SevenNet-l3i5 (machine-learned potential) run on CdHgAsCl in P3m1, at 0.5 GPa finished: atomic volume = 31.4 A^3/atom
MACE-MPA-0 (machine-learned potential) run on Ni3Pb2Se2 shandite, +0.75% biaxial strain in the (10-10) plane finished: atomic volume = 19.5 A^3/atom [expt.: unstrained Ni3Pb2Se2 (R-3m): volume = 18.59 Å³/atom (diffraction)]
DFT (LDA) run on PbCdSeTe in R3m, +0.8% uniaxial strain along [0001] finished: atomic volume = 26.9 A^3/atom
DFT (PBE) run on Zr4Mo2ON in P-3m1 finished: atomic volume = 16.1 A^3/atom